Crystal	Space group	System	Functional	V/N [Å³ per atom]	expt.
Sr2Mn2OTe2F2	I4/mmm	-	r2SCAN	20.2	-
LaPbO2Br	I4mm	+2% biaxial strain in the (001) plane	PBEsol	21.7	-
CdAlSbSe	R3m	-	PBEsol	28.5	-
magnesium carbide (Mg2C3)	C2/m	under biaxial strain of +3% in the (100) plane	WC	11.4	-
HfZrW4	F-43m	-	HSE06	18.3	-
copper aluminum selenide (CuAlSe2)	P6_3/mmc	-	r2SCAN	22.0	CuAlSe2 (I-42d): volume = 21.54 Å³/atom (diffraction)
Na2SbInTe4	P2/m	-	PBEsol	30.2	-
manganese platinum germanide (Mn2PtGe)	P4/mmm	-	HSE06	15.7	-
GdSiO	C2/m	-	r2SCAN	17.8	-
AlB3N4	P-4m2	under biaxial strain of +3.6% in the (001) plane	GFN1-xTB (tight binding)	7.5	-
magnesium cadmium mercury telluride (MgCdHg3Te5)	R3m	-	PBEsol	34.2	-
theta-Ni2Si	-	-	HSE06	10.6	volume = 10.51 Å³/atom (diffraction)